Calculated properties

Q: What does r2SCAN give for double perovskite Ba2CdWO6 (space group No. 225)?
A: The Poisson's ratio (Hill average) is 0.303, the longitudinal speed of sound in a polycrystal is 5.361 km/s, the transverse speed of sound in a polycrystal is 2.849 km/s and the elastic Debye temperature is 386.8 K.

Q: What does PBEsol give for zirconium aluminum carbide (Zr3AlC) (space group No. 221)?
A: The Poisson's ratio (Hill average) is 0.249, the longitudinal speed of sound in a polycrystal is 6.738 km/s, the transverse speed of sound in a polycrystal is 3.893 km/s and the elastic Debye temperature is 491.4 K.

Task: estimate the r2SCAN result for the Hf-Pd compound HfPd7 (space group No. 225) (at a pressure of 3 GPa).
Answer: Poisson's ratio (Hill average) 0.351, longitudinal speed of sound in a polycrystal 4.844 km/s, transverse speed of sound in a polycrystal 2.324 km/s and elastic Debye temperature 314.3 K

Q: What does PBEsol give for SC16 gallium arsenide (remark: doubtful: two programs disagree under PBEsol)?
A: The Poisson's ratio (Hill average) is 0.234.
As measured, GaAs (F-43m) has a Poisson's ratio of 0.24.

Q: What does PBEsol give for barium zirconate (space group No. 221) (constrained to the BaNpO3 lattice)?
A: The Poisson's ratio (Hill average) is 0.185, the longitudinal speed of sound in a polycrystal is 5.698 km/s, the transverse speed of sound in a polycrystal is 3.544 km/s and the elastic Debye temperature is 455.4 K.
As measured, unstrained BaZrO3 (Pm-3m) has a Poisson's ratio of 0.237 (polycrystal, 96% dense, 298 K) and a Debye temperature of 544 K (from elastic constants, ultrasonic pulse echo).

Q: What does B1WC give for the Ca-Ti-Ir-Al compound CaTiIrAl (space group No. 216)?
A: The Poisson's ratio (Hill average) is 0.321, the longitudinal speed of sound in a polycrystal is 5.241 km/s, the transverse speed of sound in a polycrystal is 2.690 km/s and the elastic Debye temperature is 353.4 K.

Task: estimate the PBEsol result for thallium gallium fluoride (TlGaF6) (space group No. 148) (constrained to the InGaF6 lattice) (remark: doubtful: two programs disagree under PBEsol).
Answer: Poisson's ratio (Hill average) 0.212

Task: estimate the SevenNet-l3i5 (machine-learned potential) result for tantalum molybdenum oxide (Ta3MoO8) (space group No. 139).
Answer: Poisson's ratio (Hill average) 0.395, longitudinal speed of sound in a polycrystal 6.022 km/s, transverse speed of sound in a polycrystal 2.511 km/s and elastic Debye temperature 384.4 K

Task: estimate the vdW-DF3-opt2 result for TiPtPb (space group F-43m).
Answer: Poisson's ratio (Hill average) 0.350, longitudinal speed of sound in a polycrystal 3.961 km/s, transverse speed of sound in a polycrystal 1.902 km/s and elastic Debye temperature 231.8 K

Task: estimate the PBEsol result for half-Heusler LuNiSb (space group No. 216).
Answer: Poisson's ratio (Hill average) 0.240, longitudinal speed of sound in a polycrystal 4.466 km/s, transverse speed of sound in a polycrystal 2.613 km/s and elastic Debye temperature 319.8 K
Experiment gives it a longitudinal speed of sound of 4.5 km/s (polycrystal, 295 K, ultrasonic pulse measurement) and a transverse speed of sound of 2.585 km/s (polycrystal, 295 K, ultrasonic pulse measurement).

Q: What does PBEsol give for BaSrScTiO6 (space group No. 216)?
A: The Poisson's ratio (Hill average) is 0.268, the longitudinal speed of sound in a polycrystal is 7.103 km/s, the transverse speed of sound in a polycrystal is 4.001 km/s and the elastic Debye temperature is 563.4 K.

Task: estimate the PBEsol result for the Mg-Sc-Ir compound MgScIr4 (space group No. 216) (constrained to the MgYIr4 lattice).
Answer: Poisson's ratio (Hill average) 0.325, longitudinal speed of sound in a polycrystal 4.586 km/s, transverse speed of sound in a polycrystal 2.336 km/s and elastic Debye temperature 303.8 K

Q: What does LDA give for the K-Ba-Bi compound KBaBi (space group No. 216)?
A: The Poisson's ratio (Hill average) is 0.310, the longitudinal speed of sound in a polycrystal is 2.655 km/s, the transverse speed of sound in a polycrystal is 1.393 km/s and the elastic Debye temperature is 130.1 K.

Task: estimate the BEEF-vdW result for BaSrHgSn (space group F-43m).
Answer: Poisson's ratio (Hill average) 0.207, longitudinal speed of sound in a polycrystal 2.884 km/s, transverse speed of sound in a polycrystal 1.752 km/s and elastic Debye temperature 173.8 K

Q: What does PBEsol give for the Sc-Ir-Al compound ScIr2Al (space group No. 225)?
A: The Poisson's ratio (Hill average) is 0.270, the longitudinal speed of sound in a polycrystal is 5.351 km/s, the transverse speed of sound in a polycrystal is 3.002 km/s and the elastic Debye temperature is 405.8 K.

Task: estimate the GAM result for tin nickel sulfide (SnNi3S4) (space group No. 215).
Answer: Poisson's ratio (Hill average) 0.285, longitudinal speed of sound in a polycrystal 3.503 km/s, transverse speed of sound in a polycrystal 1.921 km/s and elastic Debye temperature 238.9 K

Q: What does PBEsol give for cesium lanthanum tantalum oxide (CsLaTa2O6) (space group No. 225)?
A: The Poisson's ratio (Hill average) is 0.308, the longitudinal speed of sound in a polycrystal is 5.988 km/s, the transverse speed of sound in a polycrystal is 3.155 km/s and the elastic Debye temperature is 442.2 K.

Q: What does PBEsol give for Ta2Co3NiSi4 (space group P-4m2)?
A: The Poisson's ratio (Hill average) is 0.300, the longitudinal speed of sound in a polycrystal is 6.225 km/s, the transverse speed of sound in a polycrystal is 3.328 km/s and the elastic Debye temperature is 477.5 K.

Task: estimate the HSE06 result for cesium palladium fluoride (Cs2PdF6) (space group No. 225) (constrained to the Fr2PdF6 lattice).
Answer: Poisson's ratio (Hill average) 0.285, longitudinal speed of sound in a polycrystal 2.117 km/s, transverse speed of sound in a polycrystal 1.160 km/s and elastic Debye temperature 136.5 K

Task: estimate the LDA result for potassium palladium hydride (K2PdH6) (space group No. 225).
Answer: Poisson's ratio (Hill average) 0.291, longitudinal speed of sound in a polycrystal 3.628 km/s, transverse speed of sound in a polycrystal 1.971 km/s and elastic Debye temperature 273.8 K

Task: estimate the PBEsol result for Au3Bi3Te5Se (space group No. 8).
Answer: Poisson's ratio (Hill average) 0.407, longitudinal speed of sound in a polycrystal 2.166 km/s, transverse speed of sound in a polycrystal 0.857 km/s and elastic Debye temperature 93.55 K

Task: estimate the PBEsol result for the Nb-Ag-Cu compound NbAgCu4 (space group No. 216).
Answer: Poisson's ratio (Hill average) 0.306, longitudinal speed of sound in a polycrystal 5.404 km/s, transverse speed of sound in a polycrystal 2.858 km/s and elastic Debye temperature 403.7 K

Task: estimate the optPBE-vdW result for LuNi2 Laves phase.
Answer: Poisson's ratio (Hill average) 0.328, longitudinal speed of sound in a polycrystal 4.195 km/s, transverse speed of sound in a polycrystal 2.121 km/s and elastic Debye temperature 287.8 K
In experiments on LuNi2 (F-43m), the Debye temperature is 278 K (polycrystal, calorimetric, Cp/T against T² below 4 K).

Q: What does rVV10 give for C18H19F2FeN6O3S2 (space group No. 9)?
A: The Poisson's ratio (Hill average) is 0.344.

Q: What does PBEsol give for uranium cobalt antimonide (UCoSb) (space group No. 216) (remark: doubtful)?
A: The Poisson's ratio (Hill average) is 0.325 and the longitudinal speed of sound in a polycrystal is 4.208 km/s.

Task: estimate the vdW-DF2 result for lead aluminum niobium oxide (Pb2AlNbO6) (space group No. 225) (constrained to the Ba2AlNbO6 lattice).
Answer: Poisson's ratio (Hill average) 0.280, longitudinal speed of sound in a polycrystal 5.286 km/s, transverse speed of sound in a polycrystal 2.924 km/s and elastic Debye temperature 406.6 K

Task: estimate the HSE06 result for CsAsCl6 (space group No. 216).
Answer: Poisson's ratio (Hill average) 0.346, longitudinal speed of sound in a polycrystal 1.653 km/s, transverse speed of sound in a polycrystal 0.803 km/s and elastic Debye temperature 80.96 K

Q: What does PBEsol give for the Zr-Cu-Mg compound ZrCu4Mg (space group No. 216)?
A: The Poisson's ratio (Hill average) is 0.294, the longitudinal speed of sound in a polycrystal is 5.434 km/s, the transverse speed of sound in a polycrystal is 2.934 km/s and the elastic Debye temperature is 403.7 K.

Task: estimate the PBEsol result for the Ti-Pt-In compound Ti6PtIn (space group No. 200).
Answer: Poisson's ratio (Hill average) 0.312, longitudinal speed of sound in a polycrystal 5.431 km/s, transverse speed of sound in a polycrystal 2.841 km/s and elastic Debye temperature 373.1 K

Task: estimate the HISS result for rock-salt ScSb (space group Fm-3m).
Answer: Poisson's ratio (Hill average) 0.245, longitudinal speed of sound in a polycrystal 4.938 km/s, transverse speed of sound in a polycrystal 2.871 km/s and elastic Debye temperature 323.1 K

Q: What does PBEsol give for the Hf-Mn-Ir-Sn compound HfMnIrSn (space group No. 216)?
A: The Poisson's ratio (Hill average) is 0.291, the longitudinal speed of sound in a polycrystal is 4.949 km/s, the transverse speed of sound in a polycrystal is 2.687 km/s and the elastic Debye temperature is 356.1 K.

Task: estimate the HSE12s result for KHgBr3 (space group Pm-3m).
Answer: Poisson's ratio (Hill average) 0.350, longitudinal speed of sound in a polycrystal 2.950 km/s, transverse speed of sound in a polycrystal 1.417 km/s and elastic Debye temperature 146.0 K